Calculated properties

GaRbBrCl₂ (P1, #1) by DFT-PBEsol -> calculated band gap 3.52 eV
ScCuS₂ (I-42d, #122), under +2.25% shear between [001] and [110] by DD-PBE0 -> calculated band gap 2.02 eV [lab value: unstrained ScCuS2 (P3m1): band gap 2.05 eV (powder, diffuse reflection spectroscopy)]
AuCs₂As (Cmcm, #63) by hybrid DFT (HSE06) -> calculated band gap 1.47 eV
Mo₃CrZrTa (R3m, #160), lattice fixed to that of HfZrCrMo₃ by HISS -> calculated band gap 0.00 eV
Rb4AuBr3 (Cmmm) by hybrid DFT (HSE06) -> calculated band gap 3.89 eV
Zn₃Cd₄S₅Te₂ (R3m, #160), +1% equibiaxial strain in (0001) by DFT (r2SCAN) (remark: doubtful: the gap is so narrow that the bands may be crossed or inverted) -> calculated band gap 0.12 eV
OsSi4P4 (P1), +3% uniaxial strain along [010], other dimensions held by r2SCAN+rVV10+SOC -> calculated band gap 1.50 eV
Ba2ZnP2 (Ibam) by hybrid DFT (HSE06) -> calculated band gap 1.26 eV